DFT results

Calculations on monoclinic Rb2CP2 [#12] with DFT-PBEsol yield an E_f of -0.1 eV atom⁻¹.
Calculations on monoclinic BSiGeP [#9] with HSE12 yield a theoretical band gap of 1.2 eV.
Calculations on orthorhombic NaPH2 [#44] with DFT-r2SCAN yield a cell volume per atom of 15 Å³ per atom.
Calculations on ScRuCo2C [P4/mmm] with r2SCAN+rVV10 yield an electronic density of states near the Fermi level (within about 0.4 eV) of 0.398 states/eV per atom, a spin polarization near EF of -16.27 % and a largest atomic spin magnetic moment of 0.988 μB.
With PET-OMat-S (machine-learned potential), we obtain for monoclinic Ga2AlPAs2 [#8] a bulk elastic modulus of 66 GPa.
With DFT-r2SCAN, we obtain for tetragonal Sc3InN4 [#139] a cell volume per atom of 12 Å³ per atom.
With rVV10, we obtain for AsSeCl [P21/m] a cell volume per atom of 25 Å³ per atom.
Calculations on cubic PtAg3 [#221] (+3% axial strain in the [111] direction) with DFT-r2SCAN (remark: doubtful) yield an average Fermi velocity of 10.05 10⁵ m/s.
Calculations on tetragonal PdIn2 [#140] with DFT-r2SCAN yield an E_f of -0.4 eV atom⁻¹.
With LC-ωPBE, we obtain for ZnGa2O4 spinel (-1.5% axial strain in the [111] direction) a theoretical band gap of 9.9 eV.
With DFT-PBEsol, we obtain for hexagonal LaCuO2 [#194] a VRH shear modulus G of 26.24 GPa, an E_Hill of 72.98 GPa, a single-crystal elastic constant C11 of 165.0 GPa, a single-crystal elastic constant C12 of 72.75 GPa and a single-crystal elastic constant C13 of 81.00 GPa.
With DFT-PBEsol, we obtain for orthorhombic Cs2Rb2KNa3S4 [#42] a direction-averaged hole mass mh (harmonic mean) of 1.607 m₀, a VRH shear modulus G of 9.98 GPa, an E_Hill of 25.89 GPa, a highest zone-center phonon frequency of the computed cell of 210.8 1/cm, a mixing enthalpy with respect to P4mm CsRbNa2S2 and P4mm CsRbK2S2 of 12.29 meV per atom and an isotropic Poisson ratio (VRH) of 0.298.
Calculations on Mo3Au2 [I4/mmm] with mBEEF yield a cell volume per atom of 16 Å³ per atom.
Calculations on tetragonal Ta2V [#129] with DFT-r2SCAN (remark: without LO-TO splitting) yield a highest optical phonon frequency at Γ of 228 1/cm.
With DFT-HSE06, we obtain for orthorhombic HfPb3O8 [#71] (remark: doubtful: the cell and its end members may not have kept one structure) a mixing enthalpy with respect to P42/mnm PbO2 and P42/mnm HfO2 of 18.61 meV per atom.
With DFT (LDA), we obtain for tetragonal K2PI5 [#107] a cell volume per atom of 39 Å³ per atom.
With DFT-r2SCAN, we obtain for Fe2Ni3Au [P4/mmm] (remark: doubtful: it relaxed to a cell whose proportions differ from the given one's by over 8%) a speed of sound (shear waves, polycrystal) of 1.878 km s⁻¹ and a θD from elastic constants of 274.0 K.
With DFT-r2SCAN, we obtain for monoclinic Mg3Te2S [#9] (biaxial ε∥ = +0.75%, (001) plane) a longest Mg bond length in the first coordination shell of 2.821 Å and an out-of-plane strain normal to (001) of -0.572 %.
With DD-r2SCANH, we obtain for trigonal Rb2TeO3 [#150] (lattice fixed to that of Cs2TeO3) a theoretical smallest valence-to-conduction band gap at the same k-point of 6.868 eV.
With PET-MAD-S 1.6+D3(BJ) (machine-learned potential), we obtain for In6PSb5 [C222] (+6.75% shear strain between [100] and [010]) (remark: without LO-TO splitting) a highest optical phonon frequency at Γ of 294 1/cm.
With rev-vdW-DF2, we obtain for hexagonal TaN [#189] (external pressure of 8 GPa) an electronic density of states near the Fermi level (within about 0.2 eV) of 0.091 states/eV per atom.
With DFT-PBEsol, we obtain for ScAgGa2 [P4/mmm] (remark: without LO-TO splitting) a highest optical phonon frequency at Γ of 247 1/cm.
With PET-OMAD-S (machine-learned potential), we obtain for Cs2ZrCl4Br2 [C2/m] a bulk elastic modulus of 12 GPa.
Calculations on monoclinic AlNbO4 [C2/m] with DFT-HSE06 yield a theoretical band gap of 5.1 eV.
Calculations on MgSiO3 post-perovskite [Cmcm] with mBEEF yield a cell volume per atom of 8 Å³ per atom. Experiment gives MgSiO3 (Pbca) a volume of 10.39 Å³/atom (diffraction).
With DFT-PBEsol, we obtain for cubic TaRuAs [#216] a single-crystal elastic constant C44 of 83.19 GPa, an isotropic Poisson ratio (VRH) of 0.348, a speed of sound (longitudinal, polycrystalline) of 5.132 km s⁻¹, a speed of sound (shear waves, polycrystal) of 2.478 km s⁻¹ and a θD from elastic constants of 321.4 K.
With MN12-SX, we obtain for tetragonal Ni2Si [#129] an electronic density of states near the Fermi level (within about 0.2 eV) of 0.118 states/eV per atom.
Calculations on monoclinic Li4TeSeS4 [#12] with SevenNet-l3i5 (machine-learned potential) (remark: doubtful: it relaxed to a cell whose proportions differ from the given one's by over 8%; without LO-TO splitting) yield a highest optical phonon frequency at Γ of 344 1/cm.
Calculations on tetragonal CdZrZn [#129] with DFT-r2SCAN yield a lattice parameter a of 3.107 Å, a density of 7.660 g/cm³, an avg. NN distance rNN of 2.879 Å and a mean bond length at the Cd site for 12-fold coordination of 3.019 Å.
Calculations on monoclinic Ga5P2AsBi2 [#5] with r2SCAN+SOC yield an E_f of -0.2 eV atom⁻¹.
With LAK, we obtain for HfPt4 [I4/m] an electronic density of states near the Fermi level (within about 0.2 eV) of 0.892 states/eV per atom.
With DFT-PBEsol, we obtain for Mg4SnS3Se2 [Imm2] an average electron effective mass of 0.34 m₀.